DFT results

* K2PdSe10 [Pbam]: revPBE+D3 ΔH$_{f}$ -0.3 eV/atom
* tetragonal potassium azide: HSE06+D3 ΔH$_{f}$ -0.2 eV/atom; vs experiment: formation enthalpy -1.4 kJ/mol (298 K)
* C15 HfZn$_{2}$ [Fd$\bar{3}$m]: HSE06+D3 ΔH$_{f}$ -0.3 eV/atom
* KY(TeO$_{3}$)$_{2}$ [Pnma]: DFT-PBE ΔH$_{f}$ -1.9 eV/atom
* Sc5Ge3 [P63/mcm]: r2SCAN0 ΔH$_{f}$ -0.9 eV/atom
* α-manganese(III) oxide [Pbca]: LAK ΔH$_{f}$ -2.2 eV/atom; vs experiment: formation enthalpy -958 kJ/mol (orthorhombic)
* L10 titanium aluminide: rVV10 ΔH$_{f}$ -0.4 eV/atom; vs experiment: formation enthalpy -72.7 kJ/mol
* HfGeO4 [I41/a]: DFT-r2SCAN ΔH$_{f}$ -2.8 eV/atom
* CrF2 [P21/c]: r2SCAN+D4 ΔH$_{f}$ -2.7 eV/atom; vs experiment: formation enthalpy -762 kJ/mol (298 K)
* Bi$_{2}$Fe$_{4}$O$_{9}$ [Pbam]: HSE06, corrected for spin-orbit coupling ΔH$_{f}$ -1.5 eV/atom
* tetragonal ADA (ammonium dihydrogen arsenate): DFT-PBE ΔH$_{f}$ -0.9 eV/atom; vs experiment: formation enthalpy -1052 kJ/mol (298 K)
* Pd$_{2}$Ga [Pnma]: PBE+D3 ΔH$_{f}$ -0.7 eV/atom; vs experiment: formation enthalpy -193 kJ/mol (give or take 0.021, by high-temperature direct synthesis calorimetry)